SbScSe2Te in Cm; r2SCAN+D3(BJ); V/N 27.9 Å³ per atom
indium(III) sulfide in #12, +2% equibiaxial strain in (001); GGA-PBEsol (remark: without LO-TO splitting); highest-frequency Γ mode without LO–TO splitting 297 1/cm; vs experimental value: unstrained In2S3 (tetragonal defect spinel, I41/amd): highest zone-centre phonon 367 cm⁻¹ (Raman scattering)